Simulation summary

According to r2SCAN meta-GGA, beta-Sn3N4 has a CBM effective mass of 0.11 m_0.
According to DFT (PBE), a neutral Mg vacancy in MgZnO2 (space group Pmn21) (32-atom cell, from the pure elements) has a formation enthalpy of 8.12 eV.
According to revTPSS, a neutral missing Sn atom in orthorhombic Mg2 S3 Sn1 (space group #71) (relative to the pure elements, supercell of 30 atoms) (remark: doubtful: it includes the strain energy of another functional's geometry) has a formation enthalpy of 0.20 eV.
According to DFT (PBE), a film, in (110) orientation, of Cd1 S1 (thickness ~15 Å, Te replacing the outermost S atoms) has a calculated Eg^dir of 0.685 eV.
According to HSE06@PBE, monoclinic Al2 As2 Ga3 P1 Sb2 (space group #8) has a calculated band gap of 0.97 eV.
According to DFT-LDA, cubic H3 Rb1 Zn1 (space group #221) has a density of states within about 0.4 eV of the Fermi energy of 0.068 states/eV per atom.
According to DFT (PBE), a neutral W vacancy (site 2 of 4) in W4SeTe7 (space group Cm) (24-atom cell, from the pure elements) (remark: doubtful: it includes the strain energy of another functional's geometry) has a formation enthalpy of 2.07 eV.
As measured, SnSe (Fm-3m) has a volume of 27.27 Å³/atom (diffraction). According to MS2, rock-salt SnSe has a volume per atom of 26.5 A^3/atom.
According to DFT (PBE), a Br-on-Te substitution (site 1 of 2) in a sheet of Te2 W1 (6.25% Br-doped) has a density of states within about 0.4 eV of the Fermi energy of 0.203 states/eV per atom.
According to DFT (PBEsol), ZrTiN2 (space group P4/mmm) has a density of states within about 0.4 eV of the Fermi energy of 0.402 states/eV per atom.
According to r2SCAN meta-GGA, the (001) surface plane of monoclinic Hf1 O4 Ti1 (space group #12) (19.6 Å slab) has a VBM depth below vacuum of 7.00 eV.
According to MACE-MPA-0+D3(BJ) (machine-learned potential), Al3GaSbAs3 (space group R3m) has a volume per atom of 24.1 A^3/atom.